Crystal	Symmetry	System	experiment	Method	Remark	Result
tetragonal V₂Cr₃	#139	-	-	HSE	-	formation energy 0.50 eV/atom
monoclinic TaWV₂C₄	#10	-	-	GGA-PBEsol	-	elastic Debye temperature 696.0 K
trigonal Ga₂AlPSb₂	#156	-0.75% [11̄00] uniaxial strain	-	DFT-LDA	-	density of states within about 0.2 eV of the Fermi level 0.047 states/eV per atom
hexagonal La₂AgCuSi₂	#187	-	-	GGA-PBEsol	-	resistivity at 300 K 47.5 μΩ cm
cubic Laves phase HfV₂	-	-	-	r2SCAN+rVV10	-	density of states within about 0.2 eV of the Fermi level 2.360 states/eV per atom
tetragonal BaCuP	#109	-	-	PET-OMat-S (machine-learned potential)	without LO-TO splitting	highest zone-center phonon 282 cm-1
cubic TaIrCuAl	#216	-	-	r²SCAN	-	hole mass (harmonic mean over directions) 0.787 m_e; shear modulus (Hill average) 40.35 GPa; Young's modulus (Hill average) 114.3 GPa; elastic constant C11 236.8 GPa; elastic constant C12 220.7 GPa
cubic AlN (aluminium nitride)	#216	external pressure of 1.5 GPa	AlN (P63mc) at ambient pressure: volume 10.43 Å³/atom (diffraction)	MEAM (force field)	-	volume 10.3 Å³/atom
hexagonal MoRu₅	#189	-	-	PET-OMAD-S (machine-learned potential)	-	formation energy -0.02 eV/atom
tetragonal yttrium dicarbide	-	-1% [110] uniaxial strain	-	HISS	-	density of states within about 0.2 eV of the Fermi level 0.215 states/eV per atom; mean Fermi velocity 10.80 10⁵ m/s; energy relative to the unstrained cell 0.952 meV/atom; uniaxial stress, positive in tension -2.207 GPa
orthorhombic ordered Ta₁.₅Nb₂.₅Au	#38	-	-	r2SCAN+D3(BJ)-ATM+SOC	-	density of states within about 0.2 eV of the Fermi level 0.899 states/eV per atom
ZrTiPd	P4/nmm	+0.8% biaxial strain in the (001) plane	-	HSE	-	volume 18.0 Å³/atom
monoclinic Si₂Ge₃C	#8	-	-	GAM	-	density of states within about 0.2 eV of the Fermi level 0.070 states/eV per atom
monoclinic Sc₂Si₂Se₇	#12	-	-	r2SCAN+rVV10	-	hole mass (harmonic mean over directions) 0.505 m_e
CaBiSbF8	Cm	-	-	PET-MAD-S 1.6+D3(BJ) (machine-learned potential)	-	shear modulus (Hill average) 20.47 GPa; Young's modulus (Hill average) 54.57 GPa; Poisson's ratio (Hill average) 0.333; longitudinal speed of sound in a polycrystal 3.931 km/s; transverse speed of sound in a polycrystal 1.967 km/s; elastic Debye temperature 266.9 K
cubic VRuFe₄	#216	-	-	GGA-PBEsol	doubtful; without LO-TO splitting	highest zone-center phonon 404 cm-1